Formula & Symmetry & System & Method & Remark & Result & experiment \\
\hline
Ruddlesden-Popper Ba₂RuO₄ & - & +2% [100] uniaxial strain & MACE-MPA-0 (machine-learned potential) & - & atomic volume 16.0 A^3/atom & - \\
TaSiC₂ & P6₃mc & +4.5% [1-100] uniaxial strain & MACE-MPA-0 (machine-learned potential) & - & atomic volume 12.7 A^3/atom & - \\
Sr₂HfTiO₆ & Fm-3m & biaxially strained by +1% in the (001) plane & PET-OMAD-S (machine-learned potential) & - & atomic volume 12.9 A^3/atom & - \\
CoWP & Pnma & at 6 GPa & DFT-r2SCAN & - & atomic volume 11.7 A^3/atom & - \\
Cd₄S₃Se & Cm & biaxially strained by -4.5% in the (001) plane & PET-OMAD-S (machine-learned potential) & - & E_strain 23.38 meV per atom; mean biaxial stress (tension positive) -3.316 GPa & - \\
CsHgBr₃ & Amm2 & at 0.5 GPa & PBE+D3 & doubtful & atomic volume 35.1 A^3/atom & CsHgBr3 (P32) at ambient pressure: volume = 37.04 Å³/atom (296 K, diffraction) \\
RuCoNi₂Si₈ & P2/m & biaxially strained by -4.5% in the (001) plane & r2SCAN+rVV10 & - & near-Fermi-level density of states (DOS, window half-width ≈ 0.4 eV) 0.263 states/eV per atom & - \\
B4PN3 & P-43m & - & DFT-r2SCAN & - & atomic volume 7.3 A^3/atom & - \\
NbWS₄ & Cm & - & GFN1-xTB (tight binding) & - & near-Fermi-level density of states (DOS, window half-width ≈ 0.2 eV) 0.720 states/eV per atom & - \\
CrBr3 & R-3 & - & rev-vdW-DF2 & - & lattice parameter a 6.322 Å; c lattice constant 18.22 Å; D_calc 4.609 g/cm3; nearest-neighbor distance averaged over all atoms 2.503 Å; minimum distance from Br to its nearest neighbors 2.503 Å; largest Br–ligand distance in the first coordination shell 2.505 Å & a = 6.26 Å (hR8), density = 4.6 g/cm³ \\
2H delafossite copper indium oxide & - & biaxially strained by +1.2% in the (0001) plane & PET-OMAD-S+D3(BJ) (machine-learned potential) & - & E_strain 2.369 meV per atom; mean biaxial stress (tension positive) 2.317 GPa & - \\
GeSiCSn & R3m & - & rev-vdW-DF2 & - & atomic volume 17.7 A^3/atom & - \\
RhCo & Pm-3m & - & DFT-PBE & - & magnetic moment 1.57 μB per atom & - \\
MgCoO2 & Pmmm & -2% biaxial strain in the (100) plane & PET-OMat-S (machine-learned potential) & - & E_strain 7.987 meV per atom; mean biaxial stress (tension positive) -6.659 GPa & - \\
PtNiSn2 & P-3m1 & - & DFT-PBEsol & - & near-Fermi-level density of states (DOS, window half-width ≈ 0.2 eV) 0.458 states/eV per atom; mean carrier speed at the Fermi energy 7.933 10⁵ m/s & - \\
WMnB₈ & P2/m & - & DFT-PBEsol & - & computed band-gap energy 0.00 eV & - \\
Cr₃SnO₈ & C2/m & at 9 GPa & DFT-PBEsol & - & magnetic moment 0.50 μB per atom & - \\
MoW₂ & Fmmm & - & DFT-PBEsol & doubtful & mean carrier speed at the Fermi energy 7.861 10⁵ m/s; ⟨ρλ⟩ (orientational average) 7.409 10⁻¹⁶ Ω m² & - \\
In₈PAs₇ & I-42m & - & MACE-MPA-0+D3(BJ) (machine-learned potential) & - & softest optical mode frequency at q = 0 (negative if unstable) 49.49 cm^-1 & - \\
HfGe₂SiO₈ & Pm & lattice parameters set to HfTi₂SiO₈ values & DFT-r2SCAN & - & nearest-neighbor distance averaged over all atoms 1.897 Å; mean Ge-site bond distance (CN = 6) 1.938 Å & - \\
delta2-molybdenum mononitride & - & biaxially strained by -2.4% in the (10-10) plane & DFT-PBEsol & doubtful & E_strain 29.72 meV per atom & - \\
GeSi3C & R3m & - & MACE-MPA-0 (machine-learned potential) & - & softest optical mode frequency at q = 0 (negative if unstable) 57.73 cm^-1 & - \\
silicon carbide (SiC) & P3m1 & (0001) biaxial strain, ε_∥ = +1.5%, ε_⊥ = 0 & PBE0@PBE & - & computed minimum direct energy gap 4.538 eV & unstrained SiC (cubic, F-43m): smallest direct gap = 6.0 eV (300 K) \\
KLaTi₂O₆ & Amm2 & -2% [100] uniaxial strain & DFT-PBEsol & - & E_strain 4.129 meV per atom; applied uniaxial stress (σ > 0 for tension) -5.427 GPa & - \\
HfCrN2 & P4/mmm & - & RPBE & - & near-Fermi-level density of states (DOS, window half-width ≈ 0.2 eV) 0.365 states/eV per atom; mean carrier speed at the Fermi energy 5.454 10⁵ m/s; spin polarization around the Fermi energy 34.27 %; highest spin magnetic moment among all atomic sites 2.739 μ_B & - \\
CuMnSeTe & R3m & - & DFT-PBEsol & not the ground state & magnetic moment 1.01 μB per atom & - \\
Cu2O & Pn-3m & - & GW (G₀W₀@PBE) & - & computed band-gap energy 1.25 eV & band gap = 2.17 eV (300 K, direct) \\
HfMoC & Pnma & - & DFT-PBEsol & - & computed band-gap energy 0.00 eV & - \\
Hf₃ZrSe₈ & - & isolated sheet, uniaxial Δa/a_0 = +3%, with a the shortest lattice vector & DFT-r2SCAN & - & ionization potential 5.94 eV & - \\
half-Heusler yttrium platinum bismuthide & - & +1% [111] uniaxial strain & optB88-vdW & - & softest optical mode frequency at q = 0 (negative if unstable) 111.5 cm^-1 & - \\
GeSi2O6 & C2 & +1.6% biaxial strain in the (100) plane, other dimensions held & HSE06@PBE & - & computed band-gap energy 6.64 eV & - \\
LaBiFe₂O₆ & R3 & - & PW91 & doubtful: it includes the strain energy of another functional's geometry & formation enthalpy -1.78 eV/atom & - \\